DFT results

* hcp hafnium, +2% [11-20] uniaxial strain, lateral dimensions fixed: PBEsol theoretical energy gap 0.00 eV [experiment: unstrained Hf (P63/mmc): band gap 0 eV (a metal, no gap)]
* trigonal WTiSSe3 in P3m1, No. 156: PBE+D3(BJ) cell parameter a 3.314 Å, cell length c 12.44 Å, D_calc 7.025 g/cm³, average nearest-neighbor distance ⟨d_NN⟩ 2.499 Å, d_min(Se–first shell) 2.525 Å, maximum distance from Se to its first-shell neighbors 2.552 Å
* RuAl in P-6m2, on the lattice of AgAl: PBE (remark: without LO-TO splitting) top zone-centre optical mode 189 cm^-1
* wurtzite GaN in P63mc, -1% uniaxial strain along [0001]: PET-OMAD-S (machine-learned potential) strain energy 1.182 meV per atom, tension-positive uniaxial stress -3.369 GPa
* monoclinic In5AlP4As2 in Cm, No. 8, biaxial ε_∥ = +2%, (001) plane: PET-MAD-S 1.6 (machine-learned potential) strain energy 8.378 meV per atom, mean in-plane stress (negative in compression) 2.548 GPa
* orthorhombic RbKS3 in Cmc21, No. 36, uniaxial strain ∥ [001]: -3%: PBEsol V/N 27.1 Å3/atom
* rhombohedral InGaO3 in R-3, No. 148: PBEsol (remark: without LO-TO splitting) top zone-centre optical mode 634 cm^-1
* hexagonal Cd2Bi in P63/mmc, No. 194: PBE V/N 26.9 Å3/atom
* monoclinic CuCd2GaSe4 in Cm, No. 8: WC formation energy from the elements -0.45 eV/atom
* hexagonal CSi5 in P-6m2, No. 187: SevenNet-0 (machine-learned potential) V/N 16.3 Å3/atom
* ZnGeO3 in R3m: PBEsol density of electronic states g(E) within roughly 0.2 eV on either side of the Fermi level 0.136 states/eV per atom
* hexagonal AuNi2Sn in P-6m2, No. 187: SevenNet-l3i5 (machine-learned potential) isotropic shear modulus μ (Hill approximation) 22.71 GPa, aggregate Young's modulus Y (VRH) 64.67 GPa, elastic tensor component C11 166.1 GPa, elastic tensor component C12 151.1 GPa, elastic tensor component C13 113.1 GPa, elastic tensor component C33 188.2 GPa